| Formula | Symmetry | System | measured | Method | Remark | Result |
|---|---|---|---|---|---|---|
| Ti2Rh | I4/mmm | In substituting for Rh, 5.56% In | - | r²SCAN | - | density of states within about 0.4 eV of the Fermi level 0.574 states/eV per atom |
| Pt6Ga8Ge | R-3 | - | - | GGA-PBEsol | - | bulk modulus 152 GPa |
| Sc6WSb2 | P31m | substitutional Mg impurity at the Sc site (Mg_Sc) (11-fold site), 1-in-18 replacement | - | HSE06 | doubtful: it includes the strain energy of another functional's geometry | substitution energy 0.96 eV |
| Ti5Al2N3 | R-3m | neutral Al on the N site (Al_N) (site 1 of 2), 40-atom supercell | - | HSE06 | - | density of states within about 0.4 eV of the Fermi level 0.345 states/eV per atom |
| K2AgCoH6 | P-3m1 | - | - | r2SCAN+rVV10 | - | formation energy -0.21 eV/atom |
| Y2IrSi | Amm2 | (0 1 0) facet, 6.2 Å thick film | - | r2SCAN+D3(BJ)-ATM+SOC | - | work function 3.65 eV |
| Zn5CdB2P2O14 | P1 | - | - | r²SCAN | - | hole mass (harmonic mean over directions) 1.923 m_e; energy of mixing from Zn3BPO7 and Cd3BPO7 in the Cm structure 0.002 meV/atom |
| MgZnIn4O8 | R3m | neutral O vacancy (V_O) (next to 3 In and 1 Zn), supercell size: 28 atoms, reference: pure elements | - | HSE06 | - | formation energy 4.24 eV |
| Pt3SSe3Te2 | Cm | neutral Te on the Se site (Te_Se) (site 1 of 3), 27-atom supercell | - | r2SCAN+D3(BJ) | - | mean outward shift of the defect site's first shell of neighbours 0.013 Å; largest shift of a host atom 0.029 Å |
| InAl5P6 | C222 | substitutional Si impurity at the P site (Si_P) (next to 3 Al and 1 In), 1-in-12 replacement | - | r²SCAN | - | lattice constant a 5.519 Å; lattice constant b 16.90 Å; lattice constant c 5.522 Å; mean distance from the doped site to its 4 nearest neighbours 2.472 Å; change in volume per atom 0.986 % |
| Hf3Se4Te2 | C2/m | - | - | rVV10 | - | density of states within about 0.2 eV of the Fermi level 0.110 states/eV per atom; shear modulus (Hill average) 20.14 GPa; Young's modulus (Hill average) 49.69 GPa; Poisson's ratio (Hill average) 0.234 |
| Pt5Ag3 | Cmmm | - | - | HSE06 | - | formation energy 0.01 eV/atom |
| Ni5Au | Cmmm | - | - | HSE06 | doubtful: the cell isn't fully relaxed | computed band gap 0.00 eV |
| TiBr2Cl | Ama2 | - | - | r2SCAN+D3(BJ) | - | density 3.767 g/cm³; mean distance to the nearest neighbour 2.482 Å; lattice constant a 5.835 Å; lattice constant b 6.564 Å; lattice constant c 11.19 Å; mean distance from Cl to its 2 nearest neighbours 2.414 Å |
| Co2Pt2Ni3 | I4/mmm | (001) surface, 12.2 Å film | - | r²SCAN | - | work function 5.60 eV |
| Sc3As2Se | C2/m | substitutional Sn impurity at the As site (Sn_As), 1-in-10 replacement | - | MS0 | - | density of states within about 0.4 eV of the Fermi level 0.273 states/eV per atom |
| Cu2ZnGaTe4 | I-42m | substitutional Co impurity at the Cu site (Co_Cu), 1-in-8 replacement | - | r²SCAN | - | substitution energy 0.12 eV |
| SrMg2Ag9 | C2/m | substitutional Zn impurity at the Ag site (Zn_Ag) (site 1 of 3), 1-in-27 replacement | - | r²SCAN | - | lattice constant a 9.691 Å; lattice constant b 5.593 Å; lattice constant c 9.494 Å; mean distance from the doped site to its 6 nearest neighbours 2.619 Å; change in volume per atom -0.887 % |
| AuGaSe2 | P42/m | - | - | EV93 | - | mean electronic relative permittivity 4.399; long-wavelength refractive index (mean over directions) 2.097; birefringence (extraordinary less ordinary index) 0.104 |
| rhombohedral B13C2 | - | substitutional Br impurity at the B site (Br_B) (next to 2 C), 1-in-26 replacement | - | r²SCAN | - | lattice constant a 5.657 Å; lattice constant c 12.62 Å; mean distance from the doped site to its 2 nearest neighbours 1.883 Å; change in volume per atom 4.865 % |
| BaSrGeSe4 | P21/m | substitutional As impurity at the Se site (As_Se) (site 2 of 3), 1-in-16 replacement | - | HSE06 | - | computed widest gap near the Fermi level 1.303 eV; computed gap between filled and empty levels 0.854 eV; net spin moment of the cell 1 μB; largest spin moment on one atom 0.393 μB |
| Mo6Ag | Fmmm | - | - | r²SCAN | - | formation energy 0.15 eV/atom |
| Sc6Te3SeS2 | C2/m | (010) surface, 17.4 Å film | - | GGA-PBEsol | - | computed band gap 0.00 eV |
| Ga2TeSe | Pnma | ultrathin sheet, number of layers: 2 | GaTe0.5Se0.5 (alloy, monoclinic, C2/m): band gap 1.8 eV (nanostructure, photoluminescence) | PBEsol+D3 | - | computed smallest direct gap 1.136 eV |